First-principles data

Compound  Symmetry  System  Theory  Remark  Result  expt.
wolframite-type MgWO4  P2/c  -  r2SCAN+U  -  volumetric mass density 6.89 g/cm³; formation energy ΔEcp relative to the most competing phases -100 meV/atom  density 6.89 g/cm³
AcGe₂  I4₁/amd  -  Ziman's formula (on r2SCAN's electron-phonon coupling, with PBEsol's spin-orbit correction)  -  phonon-limited TCR at room temperature (r2SCAN, including any SOC correction) 0.346 % per K  -
Ba2GeP2  P21/c  (11-1) surface  r2SCAN+rVV10  -  surface formation energy 0.6 J/m2  -
CdTbCsSe₃  Cmcm  -  r2SCAN meta-GGA  -  a-axis lattice thermal conductivity at room temperature (r2SCAN, phonon BTE) 1.64 W m-1 K-1; κph(300 K) parallel to b from the Peierls–Boltzmann equation at the r²SCAN level 0.43 W m-1 K-1; κL along c at room temperature (r2SCAN-BTE) 1.04 W m-1 K-1; phonon mean-free-path at a normalised accumulated thermal conductivity of 0.5 at room temperature (Peierls–Boltzmann equation, r²SCAN) 9.2 nm; average lattice thermal conductivity κL at room temperature without isotope scattering (Boltzmann transport equation, r2SCAN) 1.05 W m-1 K-1; four-phonon contribution to the total scattering rate of heat-carrying phonons at room temperature (BTE, r2SCAN) 19.3 %  -
MnSe  P6₃mc  -  Boltzmann equation in r2SCAN  without scattering by spins  highest-to-lowest directional ratio of lattice thermal conductivity κl at room temperature obtained by solving the BTE with r2SCAN force constants 1.16; κ_lat along the lowest-conductivity axis (T = 300 K, BTE, r²SCAN) 8.87 W m-1 K-1; average lattice thermal conductivity at room temperature from the Boltzmann transport equation with r2SCAN 9.34 W m-1 K-1  -
Ga₃YN₄  Cm  -  r2SCAN meta-GGA  -  volumetric mass density 5.64 g/cm³; formation energy ΔEcp relative to the most competing phases 219 meV/atom; cohesive energy 4.71 eV atom⁻¹  -
V₄ZnCu₃O₁₄  P1  temperature: 100  r2SCAN+U  -  Γ_4ph/Γ_total of heat-carrying phonons at 100 K (r2SCAN+U, BTE) 20.3 %; phonon mean free path at 50% cumulative lattice thermal conductivity at 100 K (BTE, r2SCAN+U) 48.5 nm  -
(01-12)-oriented Sn₂Ni₂VSc surface  R3m  non-spin-polarized  r2SCAN meta-GGA  may be polar  surface formation energy 1.7 J/m2  -
SnZnLi₂S₄  Pc  -  at 1550 nm, r2SCAN carried to HSE06's gap by Miller's rule  -  max. d_eff (phase-matched, λ = 1550 nm) 3.76 pm/V; co-polarized second-harmonic d coefficient at 1550 nm along the optimal direction 10.29 pm/V; Kurtz–Perry effective NLO coefficient dKP at a fundamental wavelength of 1550 nm 5.15 pm/V; d_eff²/n³ for phase-matched SHG at 1550 nm 1.51 pm²/V²  -
CsCl-type AgLa  -  -  r2SCAN meta-GGA  -  magnetization M 0.0 μ_B/atom  -
NiY₃Ge₂  Pnma  -  r2SCAN+rVV10  -  formation energy from the elements -0.9 eV atom⁻¹  -
WIn₆O₁₂  R-3  compare: mixture  DFT-LDA  -  LDA equilibrium volume 11.97 Å^3/atom; formation energy in the local density approximation -1.996 eV atom⁻¹  volume 12.19 Å³/atom (diffraction)
GaCo₅Mn₄  R-3m  gap: HSE06, wavelength: 365, period: 100, width: 30, height: 150  Meep, on r2SCAN  -  wire-grid polarizer extinction ratio at 365 nm 37.3 dB; WGP transmittance at 365 nm 66 %  -
In₅As₃S₃  Cm  -  r2SCAN+rVV10  -  magnetization M 0.0 μ_B/atom  -
Ge₃Te₄  R-3m  -  Boltzmann equation in r2SCAN+rVV10  -  off-diagonal fraction κOD/κL at room temperature (BTE, r2SCAN) 8.71 %; mean phonon Γ/ω (r2SCAN+vdW, 300 K) 2.6 %  -
Ag2ZrTe3  C2/m  -  HSE06 hybrid DFT  -  lattice thermal conductivity along the most conductive direction at room temperature from the Boltzmann transport equation with HSE06 1.14 W m-1 K-1; κL enhancement of the isotopically pure crystal over natural abundance at room temperature in HSE06 0.3 %  -
(3 1 1)-oriented spinel Rh₂ZnO₄ surface  -  -  r2SCAN meta-GGA  -  surface formation energy 1.9 J/m2  -
Pb₅Pd₃Nd₂  Cmc2₁  -  r2SCAN meta-GGA  4f levels left out  calculated E_gap 0.0 eV  -
GaTaRh₂  Fm-3m  -  r2SCAN meta-GGA  -  formation energy from the elements -0.6 eV atom⁻¹  -
ZnMgTeSe  R3m  -  r2SCAN meta-GGA  -  volumetric mass density 4.45 g/cm³; formation energy ΔEcp relative to the most competing phases 27 meV/atom; cohesive energy 2.99 eV atom⁻¹  -
MoScO₄  P2/c  -  r2SCAN meta-GGA  without LO-TO splitting  top zone-centre optical mode 804 cm⁻¹  -
RhLiS₂  P-3m1  -  r2SCAN meta-GGA  -  lattice thermal conductivity along the most conductive direction at room temperature (BTE, r2SCAN) 14.57 W m-1 K-1  -
Ba2RhAu  Amm2  -  r2SCAN+rVV10  -  formation energy from the elements -0.4 eV atom⁻¹  -
NbZrSi  Pnma  -  r2SCAN meta-GGA  -  volumetric mass density 6.50 g/cm³; formation energy ΔEcp relative to the most competing phases -51 meV/atom; cohesive energy 6.41 eV atom⁻¹; N(EF) 0.56 per eV per atom  -